Compound & Space group & Case & Theory & Remark & Result & experiment \\
\hline
rhombohedral perovskite lanthanum aluminate & - & - & GGA-PBEsol & - & computed band gap 3.95 eV & band gap = 5.6 eV (perovskite) \\
TiMo2NiGe8 & Pm & -3% biaxial strain in the (010) plane & GGA-PBE & - & V/N 15.7 Å³/atom & - \\
GeI2 (germanium diiodide) & - & isolated sheet & PET-OMAD-S (machine-learned potential) & without LO-TO splitting & highest-frequency Γ mode without LO–TO splitting 180 cm⁻¹ & - \\
BaCaSn2O6 & P4/mmm & - & BLYP & - & computed band gap 0.00 eV & - \\
HgCl2 & I-42d & - & GGA-PBE & doubtful: it relaxed to a cell whose proportions differ from the given one's by over 8% & G_VRH 1.30 GPa; aggregate Young's modulus Y (VRH) 3.41 GPa; C11 4.18 GPa; C12 1.44 GPa; C13 4.43 GPa; C33 8.62 GPa & - \\
Al2BN3 & - & sheet, +2% biaxial strain in its plane & PBE+D3 & - & ionization potential 5.36 eV & - \\
Rb3MgNi2F9 & P6_3/mmc & - & r²SCAN & - & computed gap between occupied and unoccupied bands at the sampled k-points (may overestimate the band gap, reported as 0 below 0.1 eV) 3.30 eV & - \\
HfSn3Se8 & P-3m1 & - & PBE0 & - & computed minimum direct energy gap 1.473 eV & - \\
rock-salt germanium monosulfide & - & external pressure of 2 GPa & GGA-PBEsol & - & lattice parameter a 5.284 Å; crystallographic density Dx 4.713 g/cm³; ⟨dNN⟩ 2.642 Å; min. NN distance for Ge 2.642 Å & GeS (amorphous) at ambient pressure: density = 3.31 g/cm³ \\
petedunnite (CaZnSi2O6) & C2/c & - & r²SCAN+rVV10 & - & ΔHf -2.93 eV/atom & - \\
VPdSi & P-62m & - & vdW-DF-C09 & not the ground state & mean density of states in a window of roughly ±0.2 eV centred on EF 0.836 states/eV per atom; spin polarization ratio near the Fermi energy 26.76 %; maximum local spin moment 1.088 μ_B & - \\
Pd (palladium) & I4/mmm & - & AM05 & - & V/N 14.7 Å³/atom & Pd (Fm-3m): volume = 14.71 Å³/atom (diffraction) \\
RuAl2 & I4/mmm & +2% axial strain in the [100] direction & GGA-PBE & - & lattice parameter c 8.421 Å; crystallographic density Dx 6.073 g/cm³; ⟨dNN⟩ 2.617 Å; min. Ru–1NN distance 2.617 Å; maximum distance from Ru to its first-shell neighbors 3.213 Å; avg. transverse strain εT -0.545 % & unstrained RuAl2 (Fddd): density = 6.206 g/cm³ (X-ray) \\
Ta3Nb3C2S4 & P-3m1 & - & GGA-PBE & - & mean density of states in a window of roughly ±0.4 eV centred on EF 0.692 states/eV per atom & - \\
KIF4 (potassium tetrafluoroiodate) & I4/mcm & - & GGA-PBEsol & - & computed minimum direct energy gap 2.889 eV & - \\
NiSi2 & Fm-3m & -1% biaxial strain in the (001) plane & GGA-PBE & - & computed band gap 0.00 eV & - \\
alpha-SnO & P4/nmm & -1.6% biaxial strain in the (100) plane & PBE+D3(BJ) & - & lattice parameter c 4.672 Å; crystallographic density Dx 6.501 g/cm³; ⟨dNN⟩ 2.231 Å; min. O–1NN distance 2.231 Å; maximum distance from O to its first-shell neighbors 2.253 Å; lattice strain perpendicular to the (100) planes 1.617 % & unstrained SnO (litharge type (B10), P4/nmm): c = 4.816 Å; unstrained SnO (tetragonal, P4/nmm): density = 6.446 g/cm³ \\
ScRu & Pm-3m & using the ScPt cell parameters & WC & - & computed band gap 0.00 eV & - \\
B1 strontium telluride & - & under uniaxial strain of +2.4% in the [001] direction, other dimensions fixed & GGA-PBE & - & computed band gap 1.82 eV & unstrained SrTe (Fm-3m): smallest direct gap = 3.6 eV (optical spectroscopy) \\
tetragonal lanthanum oxyfluoride & - & - & LAK & - & V/N 16.3 Å³/atom & volume = 16.32 Å³/atom (diffraction) \\
ZrNi6Ge3Si3 & P-6m2 & - & GGA-PBE & - & V/N 13.1 Å³/atom & - \\
CaCuOS & Pmmm & external pressure of 15 GPa & GGA-PBE & - & lattice parameter a 3.301 Å; length of lattice vector b 4.092 Å; lattice parameter c 4.214 Å; crystallographic density Dx 4.426 g/cm³; ⟨dNN⟩ 2.207 Å; min. Ca–1NN distance 2.628 Å & - \\
C (carbon) & Fd-3m & - & PBE+D3(BJ) & - & G_VRH 534.6 GPa; aggregate Young's modulus Y (VRH) 1142 GPa; C11 1072 GPa; C12 125.0 GPa; C44 579.8 GPa & shear modulus = 535.7 GPa (295 K, Voigt-Reuss-Hill average of measured elastic constants), Young's modulus = 1140 GPa (single crystal, GHz ultrasonic interferometry), C11 = 1076.4 GPa (cubic, 298 K), C12 = 125 GPa (cubic, single crystal), C44 = 577.4 GPa (cubic, 298 K) \\
SiO2 (silica) & Ima2 & biaxially strained by -0.8% in the (001) plane & GGA-PBEsol & - & V/N 17.9 Å³/atom & unstrained SiO2 (P3221): volume = 13.03 Å³/atom (diffraction) \\